Crystal, Space group, System, Functional, Remark, Magnetic moment per atom [Bohr magnetons per atom], measured
BaPbV2Se6, "P-6m2, no. 187", -, r2SCAN+rVV10, -, 0.20, -
TiCr3Fe4S8, "P-3m1, no. 164", -, PBE, not the ground state; doubtful, 1.25, -
VSnSe4, "C2/m, no. 12", "two-dimensional crystal, 1L nanosheet", r2SCAN, -, 0.18, -
NiAs-type CrTe, P63/mmc, "(10-10) surface, 10.7 Å film", PBE, -, 1.98, -
bcc Fe, -, "(001) face, slab thickness = 9.8 Å", WC, -, 2.40, -
Fe2CoNiB2, "Fmm2, no. 42", "(110) face, slab thickness = 5.3 Å", PBE, -, 0.97, -
Fe3Sn, "P63/mmc, no. 194", -, PBEsol, -, 1.68, "net moment = 1.7 μB/atom (at 2 K, by SQUID magnetometry, on a single crystal)"
CdMnTe2, "P-3m1, no. 164", "(11-20) face, slab thickness = 6.1 Å", PBEsol, -, 1.12, -
Zr2TaRuO8, "Imm2, no. 44", -, PBEsol, -, 0.08, -
MnNbAs2, -, "thin (10-10)-oriented layer, about 9 Å thick, with tin in place of the outermost arsenic", PBE, -, 0.84, -
TiFeB2, "Pmn21, no. 31", "(100) face, slab thickness = 9.1 Å", r2SCAN, not the ground state, 0.37, -
C38-type MnAlGe, -, "(001) face, slab thickness = 5.8 Å", PBE, -, 0.77, -
beta-MnB, -, "(001) face, slab thickness = 6.1 Å", r2SCAN, -, 1.26, -
FeNi3, "Fm-3m, no. 225", -, PBEsol, -, 1.09, "FeNi3 (Cu3Au type, Pm-3m): saturation moment per atom = 1.2 μB (0 K, ordered state)"
Co4Pd3, "C2/m, no. 12", -, r2SCAN, -, 1.23, -
HfVSe4, P2/m, "sheet, 2 layers", LDA, -, 0.15, -